Simulation summary

compound & space group & method & volume [Å³ per atom] & experiment \\
\hline
BiIn₂Ni₃ & P6̄m2 & HISS & 17.4 & - \\
ZrSr₆O₈ & Fm3̄m & r2SCAN & 17.4 & - \\
zinc aluminum selenide & P4̄2m & MS1 & 24.3 & ZnAl2Se4 (I-4): volume 23.58 Å³/atom (diffraction) \\
PtIrW₂ & P4/mmm & PBEsol & 14.9 & - \\
K2YO6Cl & Fm-3m & vdW-DF-cx & 12.2 & - \\
4H-tin disulfide & P6₃mc & optB88-vdW & 23.6 & - \\
sodium dihydrogen phosphide & Imm2 & SOGGA & 14.7 & - \\
ordered Mg₀.₇₅Zn₀.₂₅O & Cmmm & AM05 & 9.6 & - \\